First-principles data

HSE06 gives CaZnGa$_2$Si [Imm2, orthorhombic] a theoretical E$_{gap}$ of 0.0 eV.
HSE06+BSE predicts that RbSrCaO6I [R3] has a binding energy of the first direct exciton of 1.762 eV and a refractive index n at 589 nm with electron-hole interaction of 1.863.
PET-OMat-S (machine-learned potential) gives 2H-YCuO$_2$ [P6$_3$/mmc, hexagonal] (at 2.5 GPa) a cell volume per atom of 15 Å^3/atom.
PBEsol predicts that TlAlPAs [Cc, monoclinic] has a theoretical E$_{gap}$ of 0.4 eV.
PBEsol predicts that Zr$_6$N [P$\bar{3}$1m, trigonal] has an elastic stiffness constant C$_{33}$ of 192.6 GPa, an elastic stiffness constant C$_{44}$ of 43.85 GPa, a Poisson's ratio (Hill) of 0.309, a longitudinal sound speed in the polycrystalline material of 5.223 km s⁻¹, a S-wave velocity of the polycrystalline material of 2.747 km s⁻¹ and a Debye temperature from elastic constants of 337.4 K.
EAM (force field) gives Mo$_2$Co$_3$Ag [P$\bar{6}$m2, hexagonal] a G$_{Hill}$ of 29.99 GPa, an aggregate Young's modulus Y (VRH) of 83.37 GPa, an elastic stiffness constant C$_{11}$ of 164.9 GPa, an elastic stiffness constant C$_{12}$ of 134.5 GPa, an elastic stiffness constant C$_{13}$ of 79.60 GPa and an elastic stiffness constant C$_{33}$ of 218.7 GPa.
r2SCAN predicts that calcium oxide [P6$_3$/mmc, hexagonal] has a frequency of the highest optical mode at Γ in the computed cell of 535.4 cm^-1.
r2SCAN predicts that cesium hexachloroantimonate [R$\bar{3}$, rhombohedral] (+2.4% biaxial strain in the (0001) plane) has a lattice constant a of 9.973 Å, a c-axis length of 8.934 Å, a density ρ of 3.026 g/cm³, an average nearest-neighbor distance ⟨d$_{NN}$⟩ of 2.552 Å, a shortest center-to-vertex distance in the Cl coordination polyhedron of 2.397 Å and a d$_{max}$ from Cl to its first coordination shell of 2.397 Å.
GW (G0W0@r2SCAN) predicts that Sc2InAlN4 [C2/m] has a theoretical E$_{gap}$ of 2.8 eV.
PET-MAD-S 1.6 (machine-learned potential) gives Rb2ZrI6 [Fm-3m] a lowest optical phonon frequency at Γ (imaginary shown as negative) of -37.98 cm^-1.
PET-OMat-S+D3(BJ) (machine-learned potential) gives tellurium disulfide [P$\bar{3}$m1, trigonal] (+3% biaxial strain in the (0001) plane) a cell volume per atom of 25 Å^3/atom.
PET-OMat-S (machine-learned potential) gives TiCo$_5$ [Cmmm, orthorhombic] a G$_{Hill}$ of 83.97 GPa, an aggregate Young's modulus Y (VRH) of 216.2 GPa, a Poisson's ratio (Hill) of 0.288, a longitudinal sound speed in the polycrystalline material of 5.817 km s⁻¹, a S-wave velocity of the polycrystalline material of 3.176 km s⁻¹ and a Debye temperature from elastic constants of 468.7 K.
HSE06 gives K4ZnSb2 [R-3m] a heat of formation of -0.5 eV atom⁻¹.
r2SCAN gives ZrCoBi [F-43m] (remark: without LO-TO splitting) a highest Γ-point phonon frequency of 218 cm^-1.
WC predicts that Rh$_3$AuAl$_4$ [P4/mmm, tetragonal] (remark: doubtful: it includes the strain energy of another functional's geometry) has a heat of formation of -0.9 eV atom⁻¹.
WC predicts that ordered Sn$_{0.5}$Ge$_{0.5}$Se$_{0.5}$Te$_{0.5}$ [R3m, rhombohedral] (+3% biaxial strain in the (0001) plane, other dimensions held) has a theoretical smallest direct gap of 0.564 eV.
LDA gives LaTeF [P4/nmm, tetragonal] a hole effective mass m$_h$* harmonically averaged over directions of 0.369 mₑ, a G$_{Hill}$ of 41.55 GPa, an aggregate Young's modulus Y (VRH) of 106.8 GPa, an elastic stiffness constant C$_{11}$ of 129.7 GPa and an elastic stiffness constant C$_{12}$ of 59.80 GPa.
r2SCAN gives ZrNi$_2$In$_3$ [P6/mmm, hexagonal] a theoretical E$_{gap}$ of 0.0 eV.
PBEsol gives Cs3RbCa4As2Sb2 [I4mm] a total (electronic + ionic) dielectric constant of 12.
HSE06 predicts that BaCaNi [P2$_1$/m, monoclinic] (remark: without LO-TO splitting) has a highest Γ-point phonon frequency of 177 cm^-1.
MS2 gives NaInSe2 [P-3m1] a cell volume per atom of 24 Å^3/atom. Experiment gives NaInSe2 (R-3m) a volume of 23.79 Å³/atom (diffraction).
PET-MAD-S 1.6 (machine-learned potential) gives Cd$_7$S$_2$Te$_5$ [R3m, rhombohedral] a compression modulus of 42 GPa.
PBEsol gives ordered In$_{0.75}$Ga$_{0.25}$P$_{0.25}$Sb$_{0.75}$ [Amm2, orthorhombic] a cell volume per atom of 31 Å^3/atom.
HSE06 gives BiGaO$_3$ [Cm, monoclinic] (at 3 GPa) a theoretical smallest direct gap of 4.002 eV.